{"compound": "zinc polonide", "space_group": "F-43m", "method": "optB88-vdW", "volume per atom [Å³/atom]": 33.3, "lab value": "volume 31.39 Å³/atom (diffraction)"}
{"compound": "CdHgZn2Te4", "space_group": "Cm", "method": "PBEsol", "volume per atom [Å³/atom]": 31.1}
{"compound": "AlCuNi", "space_group": "Imma", "system": "under 4.5 GPa", "method": "PBEsol", "volume per atom [Å³/atom]": 11.9}
{"compound": "potassium aluminate", "space_group": "Pbca", "system": "(001) biaxial strain, ε = +0.8%", "method": "MACE-MPA-0+D3(BJ) (machine-learned potential)", "volume per atom [Å³/atom]": 14.6, "lab value": "unstrained KAlO2 (Pbca): volume 14.35 Å³/atom (diffraction)"}
{"compound": "CrZr6Sb2", "space_group": "P-62m", "method": "PBEsol", "volume per atom [Å³/atom]": 20.8}
{"compound": "AgRbSiH6", "space_group": "P312", "method": "rMS-RPBEl", "volume per atom [Å³/atom]": 15.0}
{"compound": "C12Cl8N4S2", "space_group": "C2/m", "method": "vdW-DF-C09", "remark": "doubtful: it relaxed to a cell whose proportions differ from the given one's by over 8%", "volume per atom [Å³/atom]": 15.6}
{"compound": "MgScIr4", "space_group": "F-43m", "system": "-0.5% uniaxial strain along [111]", "method": "PET-OMat-S (machine-learned potential)", "volume per atom [Å³/atom]": 16.8}
{"compound": "C17H13F3O5S", "space_group": "P-1", "system": "under 2 GPa", "method": "r2SCAN+D3(BJ)", "volume per atom [Å³/atom]": 8.9, "lab value": "C17H13F3O5S (P-1) at ambient pressure: volume 10.85 Å³/atom (273 K, diffraction)"}
{"compound": "In2PtGeO6", "space_group": "R3", "system": "uniaxial strain ∥ [0001]: +3.6%", "method": "r2SCAN", "volume per atom [Å³/atom]": 12.0}
{"compound": "tetragonal silicon disulfide", "system": "under 6 GPa", "method": "PBEsol", "volume per atom [Å³/atom]": 18.4, "lab value": "SiS2 (I-42d) at ambient pressure: volume 21.34 Å³/atom (diffraction)"}
{"compound": "Rh4Pt", "space_group": "I4/m", "method": "SevenNet-0 (machine-learned potential)", "volume per atom [Å³/atom]": 14.6}